First-principles data

With r²SCAN, we obtain for Co2Ir [Cm] a calculated E_g (with SOC) of 0.00 eV.
With r²SCAN+rVV10 shifted to the HSE06 gap, we obtain for C8H5CuN7O2 [P-1] a direct-transition absorption onset at α = 1 × 10⁴ cm⁻¹ of 3.71 eV, a calculated offset of the absorption onset above the band gap of 0.44 eV, a direct-transition absorption onset at α = 10 × 10⁴ cm⁻¹ of 4.98 eV, an optical absorption coefficient for vertical transitions at a wavelength of 589 nm of 0.00 per μm and a theoretical maximum power conversion efficiency of a 0.5 μm thick solar cell from direct absorption of 0.4 %.
With HSE, we obtain for KAg2Hg2F7 [Imm2] a calculated band gap of 2.13 eV.
With r²SCAN, we obtain for sodium ditellurite [C2/c] an elastic stiffness constant C46 of 0.2 GPa.
Calculations on AgGa4 [Cmcm] with r²SCAN yield an Ag 4d orbital occupancy per atom of 9.7, an Ag 4d-band center vs. E_F (occupied states) of -5.50 eV, a Ga 4s orbital occupancy per atom of 1.2, a Ga 4s-band center vs. E_F (occupied states) of -6.07 eV, a Ga 4p orbital occupancy per atom of 2.0 and a Ga 4p-band center vs. E_F (occupied states) of -3.67 eV.
Calculations on CuSc5Te8 [F-43m] with HSE yield a calculated min. direct gap of 1.20 eV, a calculated E_g (with SOC) of 0.96 eV and a calculated lowest direct bandgap including spin-orbit interaction of 0.96 eV.
With HSE, we obtain for CdCl6Cu2Rb2 [C2/m] a calculated min. direct gap of 2.67 eV and a calculated E_g (with SOC) of 2.65 eV.
With r²SCAN, we obtain for Pd5InBi2 [I4/mmm] (remark: metallic, and in good metals electrons carry most of the heat) a ratio of bulk to shear moduli (K/G) of 5.85, a longitudinal sound velocity of 3.28 km/s, a transverse sound velocity of 1.22 km/s, a Debye velocity of 1.39 km/s, a θ_Debye of 156 K and a minimum lattice contribution to the thermal conductivity of 0.45 W/m·K.
Calculations on monoclinic barium carbonate with r²SCAN yield a volume of 15.7 Å³/atom. In the lab, BaCO3 (Pnma) shows a volume of 15.19 Å³/atom (diffraction).
With r²SCAN+U, we obtain for Mn2AmCmO6 [Pmn2_1] a Mn 3d orbital occupancy per atom of 4.9, a Mn 3d-band center vs. E_F (occupied states) of -4.51 eV, an Am 6d orbital occupancy per atom of 1.2, an Am 6d-band center vs. E_F (occupied states) of -4.72 eV, an Am 5f orbital occupancy per atom of 6.2 and an Am 5f-band center vs. E_F (occupied states) of -0.76 eV.
With r²SCAN, we obtain for ordered Y2AgIn0.5Al0.5 [R-3m] a C_abs/V of a small sphere in water (400–700 nm) of 19 μm²/μm³ and a C_abs/V of a small sphere in water (700–1350 nm) of 6.2 μm²/μm³.
Calculations on CeRb2S4U [P2/m] with r²SCAN+rVV10 yield a magnetic moment on the cerium atom of 1.05 Bohr magnetons and a magnetic moment on the uranium atom of 2.56 Bohr magnetons.
Calculations on AuCuSe3 [Pnma] with r²SCAN yield a volume of 23.0 Å³/atom.
With r²SCAN+U, we obtain for F5MnSr [C2/c] a bandgap pressure coefficient α_P of 5.0 meV/GPa, a calculated ∂E_g/∂(ln V) of -0.18 eV, a calculated hydrostatic deformation potential of the lowest direct gap (dE/d ln V) of -0.24 eV, a d(log moment)/d(log volume) of 0.04 and a K of 36.3 GPa.
With r²SCAN, we obtain for Ag5Au3S4 [P1] a shear modulus G of 6.9 GPa, a modulus of elasticity in tension of 19.4 GPa, a Poisson's ratio ν of 0.39, a density ρ of 7.69 g/cm3, a K of 18.0 GPa and a universal anisotropic index of 5.5.
With r²SCAN, we obtain for Sc6CuSe2 [P-62m] a J_s of 0.040 T and a spin polarisation P(E_F) of -7 %.